Calculated properties

AgCu2GaTe4 [I-42m], +2% (001) biaxial strain / MACE-MPA-0 (machine-learned potential) / volume 29.0 Å³ per atom
CH6BF4N3 [R3m], at 2 GPa / HSE06+D3 (remark: doubtful: the pseudopotential, basis or grid may have caused an error) / volume 8.2 Å³ per atom; vs measured: CH6BF4N3 (R3m) at ambient pressure: volume 9.73 Å³/atom (diffraction)
CaTiO3 [Amm2] / r2SCAN meta-GGA / volume 11.6 Å³ per atom; vs measured: CaTiO3 (Pnma): volume 11.18 Å³/atom (298 K, diffraction)
Sr2CuO3 [Immm] / r2SCAN meta-GGA / volume 14.5 Å³ per atom; vs measured: volume 14.54 Å³/atom (diffraction)
rock-salt YSb / HSE06 hybrid DFT / volume 29.7 Å³ per atom; vs measured: volume 29.28 Å³/atom (diffraction)
TaCu5 [P-62m] / MACE-MPA-0 (machine-learned potential) / volume 13.0 Å³ per atom
WSnS2Se2 [P-6m2] / rev-vdW-DF2 / volume 21.4 Å³ per atom
Ru3Co2 [I4/mmm], [001] axis strained uniaxially by -1.2% / PET-OMat-S (machine-learned potential) / volume 12.6 Å³ per atom
HgTe [P3221], [0001] axis strained uniaxially by -2.4% / r2SCAN meta-GGA / volume 32.5 Å³ per atom; vs measured: unstrained HgTe (F-43m): volume 33.70 Å³/atom (diffraction)
InAl5As4Sb2 [P3m1] / PBE0 / volume 25.7 Å³ per atom
Sr2AlNbO6 [P4/mmm], [001] axis strained uniaxially by +2% / SevenNet-l3i5+D3(BJ) (machine-learned potential) / volume 12.4 Å³ per atom
Ga6P2AsSb3 [P3m1] / r2SCAN meta-GGA / volume 24.9 Å³ per atom